Calculated properties

Compound; Symmetry; System; Functional; Remark; Result; measured
Te4TiZr; P2/m; -; HSE06 hybrid DFT; -; electronic DOS in a window of about ±0.4 eV centered on the Fermi energy 0.259 states/eV per atom; -
MoS2Te2Ti; P-6m2; -; rev-vdW-DF2; -; "electronic DOS in a window of about ±0.4 eV centered on the Fermi energy 0.632 states/eV per atom; spin polarization near the Fermi level 8.68 %; max. atomic spin moment ms 0.176 Bohr magnetons"; -
AlFeMn2; Fm-3m; -; r2SCAN meta-GGA; not the ground state; net magnetic moment μ 2.01 μB per atom; -
Heusler ErPd2Sn (110) surface; -; 7.1 Å thick film; DFT (PBEsol); -; net magnetic moment μ 0.64 μB per atom; -
tetragonal perovskite Cl3CsSr (100) surface; -; 15.5 Å thick film; MS1; -; conduction band minimum below the vacuum level 1.56 eV; -
S3Sc8Se6Te3; P2/m; -; HSE06+D3; -; "density 4.271 g/cm3; average distance from each atom to its closest neighbor 2.632 Å; lattice constant a 6.727 Å; b 3.882 Å; c-axis lattice parameter 19.65 Å; β angle of the conventional unit cell 96.05 °"; -
Nb3S4; P63/m; F substituting for S (6-fold site), 1 in 16; DFT (PBEsol); -; energy of substitution -0.20 eV; -
BiBrPo; P3m1; nanosheet, 2-layer; DFT-LDA; -; calculated smallest valence-to-conduction band gap at the same k-point 0.504 eV; -
Heusler-type Mn3Si; -; -; r²SCAN+rVV10; doubtful: the cell isn't fully relaxed; "electronic DOS in a window of about ±0.4 eV centered on the Fermi energy 0.514 states/eV per atom; spin polarization near the Fermi level 98.55 %; max. atomic spin moment ms 2.967 Bohr magnetons"; ordered moment 0.19 μB (DO3, for Mn, A,C site)
CoCrRu2; P4/mmm; neutral Ru on the Cr site (Ru_{Cr}), simulation box of 32 atoms; r2SCAN meta-GGA; doubtful; "electronic DOS in a window of about ±0.4 eV centered on the Fermi energy 0.967 states/eV per atom; spin polarization near the Fermi level -20.52 %; net spin magnetisation per cell 2.465 Bohr magnetons; max. atomic spin moment ms 2.738 Bohr magnetons"; -
Al4AsInP4; Imm2; neutral In on the Al site (In_{Al}) (site 3 of 4), 30 atoms per supercell, pure elements as reference; DFT (PBEsol); -; defect formation enthalpy ΔHf 0.73 eV; -
Ba5Bi2O2; P4/mmm; neutral O vacancy, 36-atom cell; r2SCAN meta-GGA; doubtful: the moment doesn't fit the electron count, so bands are partly filled on this k-mesh; "net spin magnetisation per cell 0.623 Bohr magnetons; max. atomic spin moment ms 0.029 Bohr magnetons"; -
Ag3C6K2N6Na; P-31m; neutral N vacancy (V_{N}), simulation box of 36 atoms; r2SCAN meta-GGA; -; net spin magnetisation per cell 3 Bohr magnetons; -
AsHLi2Sr; Cmcm; neutral Sr vacancy (V_{Sr}), simulation box of 40 atoms; PBEsol+D3(BJ); -; max. atomic spin moment ms 0.000 Bohr magnetons; -
Bi4Pt3Te2; P31m; -; HSE06 hybrid DFT; -; electronic DOS in a window of about ±0.4 eV centered on the Fermi energy 0.363 states/eV per atom; -
NiO; R-3m; -; DFT (PBEsol); -; "calculated largest gap near EF 0.727 eV; calculated energy separation between the highest filled and lowest empty states 0.727 eV"; band gap 4.0 eV (powder, O K-edge x-ray emission and absorption)
InBiTe2; R3m; (11-20) surface, 11.0 Å film; HSE06 hybrid DFT; -; ionization energy 4.57 eV; -
Ag2CuPS4 (100) surface; I-4; 8.3 Å thick film; HSE06 hybrid DFT; -; ionization energy 6.27 eV; -
AlGa3In2Se6; Cm; -; PET-OMAD-S+D3(BJ) (machine-learned potential); -; "Voigt–Reuss–Hill shear modulus 18.17 GPa; aggregate Young's modulus Y (VRH) 46.04 GPa; highest Γ-point phonon frequency of the simulation cell 385.6 cm-1; mixing energy relative to InGa2Se3 and InAl2Se3 in the C2/m structure -2.824 meV/atom; polycrystalline Poisson's ratio ν (Hill average) 0.267"; -
AgInSe2 (11-20) surface; R-3m; 7.9 Å thick film; DFT (PBEsol); -; calculated smallest valence-to-conduction band gap at the same k-point 2.223 eV; bulk AgInSe2 (chalcopyrite, I-42d): band gap 1.24 eV (direct)
Mg2Y; I4_1/amd; Zr replacing Y (Zr_{Y}), 1 out of 8; r²SCAN+SOC; doubtful: it includes the strain energy of another functional's geometry; energy of substitution 0.58 eV; -
2H-S2Ta; P6_3/mmc; Sn replacing Ta (Sn_{Ta}), 1 out of 8; SevenNet-l3i5 (machine-learned potential); doubtful: it includes the strain energy of another functional's geometry; energy of substitution 3.48 eV; -
MgO2Sn; Aem2; neutral F interstitial (F_{i}), 32 atoms per supercell, pure elements as reference; DFT-LDA; doubtful: it includes the strain energy of another functional's geometry; defect formation enthalpy ΔHf -2.42 eV; -
FeMn3S6; R-3; -; PBEsol+DMFT; -; "largest paramagnetic-state d-shell local moment at long times 3.799 Bohr magnetons; largest instantaneous d-shell magnetic moment 3.947 Bohr magnetons"; -
OSb2Sr2Zn2; P6_3/mmc; neutral Sr on the Zn site (Sr_{Zn}), simulation box of 42 atoms; r2SCAN meta-GGA; doubtful: the result may have an error that comes from the set-up or the analysis; mean outward relaxation of the nearest neighbours around the defect 0.209 Å; -
Ti3AlB4; Pmmm; neutral B vacancy (8-fold site), 32-atom cell; HSE06 hybrid DFT; -; electronic DOS in a window of about ±0.4 eV centered on the Fermi energy 0.281 states/eV per atom; -
AlHfNiPd (11-20) surface; P-6m2; 8.3 Å thick film; HSE06 hybrid DFT; -; electronic DOS in a window of about ±0.2 eV centered on the Fermi energy 0.394 states/eV per atom; -
wolframite-type MoNiO4; -; Ta replacing Mo (Ta_{Mo}), 1 out of 4; HSE06 hybrid DFT; -; "calculated energy separation between the highest filled and lowest empty states 0.509 eV; max. atomic spin moment ms 1.703 Bohr magnetons"; -
Al4P3As; Pmm2; neutral As-on-P antisite (site 1 of 2), 32-atom cell; DD-r²SCANH; -; "calculated largest gap near EF 2.313 eV; calculated energy separation between the highest filled and lowest empty states 2.313 eV"; -
In2O5Sn; Cmcm; -; DFT (PBEsol); -; "hole eff. mass (directional harmonic avg.) 1.130 m0; Voigt–Reuss–Hill shear modulus 50.51 GPa; aggregate Young's modulus Y (VRH) 136.3 GPa; polycrystalline Poisson's ratio ν (Hill average) 0.349; longitudinal sound velocity vl (polycrystalline) 5.896 km/s"; -
Cd2MgS3; P3m1; Bi replacing S (Bi_{S}) (site 1 of 6), 1 out of 18; PBEsol+D3(BJ); -; "net spin magnetisation per cell 1 Bohr magnetons; max. atomic spin moment ms 0.238 Bohr magnetons"; -
BiNb5 (100) surface; Cmmm; 4.6 Å thick film; HSE06 hybrid DFT; doubtful: it includes the strain energy of another functional's geometry; γ_surf 1.82 J m⁻²; -